| crystal | space group | case | functional | result | measured |
|---|---|---|---|---|---|
| HfTa2NbC4 | #8 | - | r²SCAN | lattice constant a 10.58 Å; lattice constant b 3.186 Å; lattice constant c 5.519 Å; density 12.35 g/cm³; mean distance to the nearest neighbour 2.239 Å; β of the conventional cell 100.1 ° | - |
| Re3B | Cmcm | at 4 GPa | GGA-PBE | lattice constant a 2.892 Å; lattice constant b 9.357 Å; lattice constant c 7.308 Å; density 19.12 g/cm³; mean distance to the nearest neighbour 2.227 Å; shortest distance from Re to its first shell of neighbours 2.213 Å | Re3B (Cmcm): a = 2.89, b = 9.313, c = 7.258 Å (diffraction, on the paper's own axes); Re3B (Cmcm) at ambient pressure: density 19.66 g/cm³ (X-ray density) |
| Sc2In3GaN6 | #99 | +2.4% [001] uniaxial strain | GGA-PBE | lattice constant a 3.228 Å; lattice constant c 14.09 Å; density 6.652 g/cm³; mean distance to the nearest neighbour 2.224 Å; shortest distance from Sc to its first shell of neighbours 2.126 Å; longest distance from Sc to its first shell of neighbours 2.484 Å | - |
| CuInSSe | #25 | -0.75% [100] uniaxial strain | GGA-PBEsol | lattice constant a 3.962 Å; lattice constant b 4.006 Å; lattice constant c 5.634 Å; density 5.374 g/cm³; mean distance to the nearest neighbour 2.369 Å; shortest distance from Se to its first shell of neighbours 2.413 Å | - |
| MgSr2TeO6 | #123 | at 6 GPa | r²SCAN | lattice constant a 3.911 Å; lattice constant c 8.071 Å; density 5.692 g/cm³; mean distance to the nearest neighbour 2.034 Å; shortest distance from Mg to its first shell of neighbours 1.955 Å; longest distance from Mg to its first shell of neighbours 1.955 Å | - |
| PdSe | P42/m | - | GGA-PBEsol | lattice constant a 6.719 Å; lattice constant c 6.918 Å; density 7.884 g/cm³; mean distance to the nearest neighbour 2.434 Å; shortest distance from Pd to its first shell of neighbours 2.430 Å; longest distance from Pd to its first shell of neighbours 2.456 Å | a = 6.73, c = 6.91 Å (B34), density 7.8 g/cm³ |
| Th2AsO2I | #99 | - | GGA-PBEsol | lattice constant a 4.045 Å; lattice constant c 7.698 Å; density 9.201 g/cm³; mean distance to the nearest neighbour 2.618 Å | - |
| Ge2SSe | Pmn21 | -1% biaxial strain in the (010) plane | rev-vdW-DF2 | lattice constant a 3.747 Å; lattice constant b 10.86 Å; lattice constant c 4.311 Å; density 4.854 g/cm³; mean distance to the nearest neighbour 2.510 Å; shortest distance from S to its first shell of neighbours 2.446 Å | - |
| MgSnO2 | #99 | - | PBE+D3(BJ) | lattice constant a 3.865 Å; density 4.255 g/cm³; mean distance to the nearest neighbour 2.056 Å | - |
| beta-Ta | #136 | - | GGA-PBEsol | lattice constant a 10.12 Å; lattice constant c 5.280 Å; density 16.67 g/cm³; mean distance to the nearest neighbour 2.702 Å; shortest distance from Ta to its first shell of neighbours 2.632 Å; longest distance from Ta to its first shell of neighbours 3.330 Å | a = 10.194, c = 5.313 Å (β), density 16.326 g/cm³ (β) |
| CuNbO3 | #167 | at 6 GPa | GGA-PBEsol | lattice constant a 5.117 Å; lattice constant c 14.07 Å; density 6.383 g/cm³; mean distance to the nearest neighbour 1.946 Å | - |
| CdZn2S3 | #156 | -1.5% [11-20] uniaxial strain | GGA-PBE | lattice constant a 3.952 Å; lattice constant c 19.62 Å; density 4.293 g/cm³; mean distance to the nearest neighbour 2.381 Å; shortest distance from Cd to its first shell of neighbours 2.505 Å; longest distance from Cd to its first shell of neighbours 2.549 Å | - |
| Na6AsPSe8 | #81 | ε_biax = -0.75% in the (001) plane | GGA-PBEsol | lattice constant a 7.200 Å; lattice constant c 7.333 Å; density 3.825 g/cm³; mean distance to the nearest neighbour 2.538 Å; shortest distance from P to its first shell of neighbours 2.231 Å; longest distance from P to its first shell of neighbours 2.231 Å | - |
| β-Si3N4 | #176 | - | GGA-PBEsol | lattice constant a 7.627 Å; lattice constant c 2.911 Å; density 3.177 g/cm³; mean distance to the nearest neighbour 1.737 Å; shortest distance from Si to its first shell of neighbours 1.734 Å; longest distance from Si to its first shell of neighbours 1.741 Å | a = 7.595, c = 2.902 Å (β, X-ray diffraction), density 3.2 g/cm³ (ceramic, hot-pressed, >95% Si3N4) |
| VW2N3 | R32 | -1.2% biaxial strain in the (0001) plane | DFT-LDA | lattice constant a 4.802 Å; lattice constant c 16.68 Å; density 13.77 g/cm³; mean distance to the nearest neighbour 2.097 Å; shortest distance from V to its first shell of neighbours 2.084 Å; longest distance from V to its first shell of neighbours 2.098 Å | - |
| Mg2PBr | #156 | ε_biax = -1.2% in the (0001) plane | GGA-PBE | lattice constant a 3.939 Å; lattice constant c 6.836 Å; density 2.884 g/cm³; mean distance to the nearest neighbour 2.571 Å; shortest distance from P to its first shell of neighbours 2.519 Å; longest distance from P to its first shell of neighbours 2.618 Å | - |
| Sn4S5SeTe2 | #8 | ε_biax = +1.5% in the (010) plane | GGA-PBEsol | lattice constant a 13.43 Å; lattice constant b 7.276 Å; lattice constant c 7.936 Å; density 5.100 g/cm³; mean distance to the nearest neighbour 2.646 Å; shortest distance from Se to its first shell of neighbours 2.684 Å | - |
| MgZn3O4 | #156 | ε_biax = +1% in the (0001) plane | GGA-PBEsol | lattice constant a 3.284 Å; lattice constant c 10.25 Å; density 4.933 g/cm³; mean distance to the nearest neighbour 1.981 Å; shortest distance from Mg to its first shell of neighbours 1.971 Å; longest distance from Mg to its first shell of neighbours 1.990 Å | - |
| W2MoO9 | #65 | ε_biax = +1% in the (001) plane | GGA-PBE | lattice constant a 7.534 Å; lattice constant b 13.02 Å; lattice constant c 3.825 Å; density 5.378 g/cm³; mean distance to the nearest neighbour 1.921 Å; shortest distance from W to its first shell of neighbours 1.912 Å | - |
| Al3InSb4 | #221 | - | GGA-PBEsol | lattice constant a 5.787 Å; density 5.849 g/cm³; mean distance to the nearest neighbour 2.894 Å | - |
| In4PO4I | #12 | +1% [100] uniaxial strain | r²SCAN | lattice constant a 13.06 Å; lattice constant b 3.698 Å; lattice constant c 8.260 Å; density 5.958 g/cm³; mean distance to the nearest neighbour 2.263 Å; shortest distance from P to its first shell of neighbours 2.646 Å | - |
| rock-salt LaP | Fm-3m | - | GGA-PBEsol | lattice constant a 5.974 Å; density 5.293 g/cm³; mean distance to the nearest neighbour 2.987 Å | a = 6.013 Å (NaCl type), density 5.157 g/cm³ (X-ray) |
| In2GaSe2S | #8 | - | PBE+D3(BJ) | lattice constant a 19.76 Å; lattice constant b 3.884 Å; lattice constant c 9.319 Å; density 5.076 g/cm³; mean distance to the nearest neighbour 2.526 Å; β of the conventional cell 116.4 ° | - |
| TiFeO4 | #21 | -1.5% [110] uniaxial strain | GGA-PBEsol | lattice constant a 5.246 Å; lattice constant b 9.560 Å; lattice constant c 5.139 Å; density 4.322 g/cm³; mean distance to the nearest neighbour 1.883 Å; shortest distance from Ti to its first shell of neighbours 1.904 Å | - |
| AgNbO3 | #63 | - | GGA-PBEsol | lattice constant a 7.741 Å; lattice constant b 7.824 Å; lattice constant c 7.845 Å; density 6.955 g/cm³; mean distance to the nearest neighbour 2.076 Å | AgNbO3 (phase not stated): density 6.8 g/cm³ (theoretical (X-ray) density) |
| InVTe4 | #10 | - | PBE+D3(BJ) | lattice constant a 6.028 Å; lattice constant b 3.656 Å; lattice constant c 7.433 Å; density 6.903 g/cm³; mean distance to the nearest neighbour 2.722 Å; β of the conventional cell 96.75 ° | - |
| w-InN | - | - | GGA-PBE | lattice constant a 3.584 Å; lattice constant c 5.796 Å; density 6.634 g/cm³; mean distance to the nearest neighbour 2.186 Å | a = 3.548, c = 5.703 Å, density 6.91 g/cm³ (wurtzite, X-ray) |
| Ba2ZrTiO6 | P4/mmm | at 10 GPa | GGA-PBE | lattice constant a 4.074 Å; lattice constant c 8.081 Å; density 6.312 g/cm³; mean distance to the nearest neighbour 2.160 Å | - |
| diopside (CaMgSi2O6) | #15 | ε_biax = +1% in the (001) plane | DFT-LDA | lattice constant a 9.771 Å; lattice constant b 8.857 Å; lattice constant c 5.199 Å; density 3.327 g/cm³; mean distance to the nearest neighbour 1.729 Å; shortest distance from Ca to its first shell of neighbours 2.311 Å | CaMgSi2O6 (C2/c): a = 9.752, b = 8.926, c = 5.248 Å (powder XRD, on the paper's own axes); unstrained CaMgSi2O6 (diopside, C2/c): density 3.277 g/cm³ (single crystal, 298 K, X-ray density) |
| PbSn4Se5 | #139 | ε_biax = -0.8% in the (001) plane | GGA-PBEsol | lattice constant a 4.192 Å; lattice constant c 29.94 Å; density 6.796 g/cm³; mean distance to the nearest neighbour 2.960 Å; shortest distance from Sn to its first shell of neighbours 2.952 Å; longest distance from Sn to its first shell of neighbours 3.008 Å | - |
| Cr6BPb5C | #38 | - | GGA-PBE | lattice constant a 5.541 Å; lattice constant b 12.04 Å; lattice constant c 6.938 Å | - |
| NbWSSe3 | #156 | ε_biax = +1% in the (0001) plane | PBE+D3(BJ) | lattice constant a 3.352 Å; lattice constant c 12.42 Å; density 7.501 g/cm³; mean distance to the nearest neighbour 2.525 Å; shortest distance from S to its first shell of neighbours 2.459 Å; longest distance from S to its first shell of neighbours 2.459 Å | - |